DFT results

Crystal	Symmetry	Case	Theory	Remark	Result	lab value
Ba2Ir3O9	I23	H at the O position (H_{O}) (site 2 of 2), 1 in every 18 substituted	r²SCAN+SOC	-	density of states within about 0.4 eV of the Fermi level 0.422 states/eV per atom	-
lanthanum monogermanide (LaGe)	P2_1/m	-	DFT-r2SCAN	-	volume 27.1 Å³ per atom	LaGe (Cmcm): volume 26.46 Å³/atom (diffraction)
MgNi2In	P6_3/mmc	-	DFT-r2SCAN	-	volume 15.0 Å³ per atom	-
ZrTi2Pt9	P4/mmm	neutral Pt antisite on the Ti site (Pt_{Ti}), 24-atom host supercell	DFT-r2SCAN	doubtful: the average over energy may be far from the value at the Fermi level itself, and can even change the other way	density of states within about 0.4 eV of the Fermi level 0.508 states/eV per atom	-